The (100) surface of Ti3SnC (P4/mbm) (5.9 Å film) was studied in DFT-r2SCAN, where its nearest-neighbor distance averaged over all atoms equals 2.172 Å, its extent of the slab's atomic coordinates along the surface normal equals 5.250 Å and its shortest interatomic distance equals 1.919 Å.
Mg2MnCl6 (C2/m, monoclinic) was studied in vdW-DF-C09 (remark: doubtful: it includes the strain energy of another functional's geometry), where its E_form equals -1.89 eV/atom.
The (10-10) surface of Cu2SnBi (P-3m1) (7.3 Å film) was studied in DFT-r2SCAN, where its mean density of states in a window of roughly ±0.2 eV centred on EF equals 0.316 states/eV per atom.
Within DFT-HSE06, Sb substituting for Pb in YCuPbS3 (Pnma) (1 in 8) is found to have a total magnetic moment per cell of 1 μ_B and a largest on-site spin moment of 0.374 μ_B.
Mg2Hf2Pt4Sb3As (C2, monoclinic) was studied in DFT-r2SCAN, where its excess enthalpy over a mechanical mixture of I-42d MgHfPt2Sb2 and I-42d MgHfPt2As2 equals 11.82 meV atom⁻¹.
Within HSEsol, Hf2NiCu3Ga2(11-20) (P3m1, trigonal) (6.2 Å slab) is found to have a calculated electronic band gap of 0.00 eV.
Sn3Sb2Se6(10-10) (P-31m, trigonal) (12.1 Å slab) was studied in DFT (LDA) (remark: doubtful: the cell's symmetry or starting geometry may have kept it from a lower structure), where its work function φ equals 4.58 eV.
Within DD-r2SCANH, a Ni_Zn center in zinc oxide (I4cm, tetragonal) (on 1 of 16 sublattice sites) is found to have a calculated widest gap in the density of states around EF of 3.422 eV, a calculated highest occupied to lowest unoccupied eigenvalue gap of 3.422 eV, a total magnetic moment per cell of 2 μ_B and a largest on-site spin moment of 1.744 μ_B. When undoped ZnO (hexagonal, P63mc) is measured, the band gap is 3.3 eV.
CuAu-type NbIr was studied in DFT-r2SCAN, where its atomic volume equals 15.8 Å3/atom. As measured, it has a volume of 15.65 Å³/atom (diffraction).
Within DFT-HSE06, a neutral V_Y center (site 2 of 3) in Y4S3O4 (Amm2, orthorhombic) (supercell size: 33 atoms) is found to have a calculated widest gap in the density of states around EF of 1.520 eV, a calculated highest occupied to lowest unoccupied eigenvalue gap of 0.582 eV, a total magnetic moment per cell of 1 μ_B and a largest on-site spin moment of 0.175 μ_B.
Cs2Al2P2S(110) (C2/m, monoclinic) (11.2 Å slab) was studied in DFT-r2SCAN, where its calculated minimum direct energy gap equals 2.457 eV.
half-Heusler ScNiBi(110) (F-43m, cubic) (10.9 Å slab) was studied in DFT-HSE06, where its valence band maximum below the vacuum level equals 3.80 eV.
The (11-20) surface of Zr3N2 (R3m) (9.6 Å film) was studied in DFT-r2SCAN, where its nearest-neighbor distance averaged over all atoms equals 2.157 Å, its extent of the slab's atomic coordinates along the surface normal equals 8.203 Å and its shortest interatomic distance equals 2.009 Å.
A neutral H_i center in FeNi2 (P-62m, hexagonal) (supercell size: 27 atoms) was studied in DFT-r2SCAN, where its maximum host-atom displacement equals 0.047 Å.
Within DFT-r2SCAN, Cs2SeTeS (Cc, monoclinic) is found to have an orientationally averaged effective hole mass (harmonic average) of 2.442 m0 and an excess enthalpy over a mechanical mixture of Cmc21 Cs2SeS2 and Cmc21 Cs2SeTe2 of 20.14 meV atom⁻¹.
The (11-20) surface of NbCuSe2 (P63mc) (3.5 Å film) was studied in DFT-HSE06 (remark: doubtful), where its calculated electronic band gap equals 0.33 eV.
A neutral V_Sb center (next to 2 Au and 8 Ti) in Ti10AuSb5 (C2, monoclinic) (supercell size: 32 atoms) was studied in DFT-HSE06, where its mean density of states in a window of roughly ±0.4 eV centred on EF equals 0.632 states/eV per atom.
A Pb_In center in Sc3In2AlN6 (P2/m, monoclinic) (on 1 of 4 sublattice sites) was studied in DFT-r2SCAN, where its lattice constant a equals 5.562 Å, its unit-cell edge length b equals 3.182 Å, its c-axis lattice parameter equals 7.845 Å, its average distance from the impurity site to the 6 nearest atoms equals 2.386 Å and its ΔV_atom/V_atom equals 2.331 %.
Within DFT-r2SCAN, Mg2Au3Ag4(100) (C2/m, monoclinic) (8.7 Å slab) is found to have a mean density of states in a window of roughly ±0.2 eV centred on EF of 0.293 states/eV per atom.
Within PET-OMat-S (machine-learned potential), a neutral W_Ta center (next to 12 Co, 3 Ta and 1 W) in Ta2NbWCo8 (P3m1, trigonal) (vs. pure elements, 36 atoms/cell) is found to have a defect formation enthalpy ΔHf of 0.69 eV.
Fe5B2 (Cmmm) was studied in DFT-PBEsol, where its net spin moment equals 1.44 Bohr magnetons per atom.
Within r2SCAN+SOC, an Ag_Au center in Sc2AuAl3 (R-3m, rhombohedral) (on 1 of 8 sublattice sites) is found to have a mean density of states in a window of roughly ±0.4 eV centred on EF of 0.650 states/eV per atom.
Within DFT-HSE06, AgIn (P6/mmm, hexagonal) (remark: doubtful: it includes the strain energy of another functional's geometry) is found to have an E_form of -0.02 eV/atom.
Ca7Pd2Au2(010) (Imm2, orthorhombic) (15.2 Å slab) was studied in GAM, where its mean density of states in a window of roughly ±0.2 eV centred on EF equals 0.624 states/eV per atom.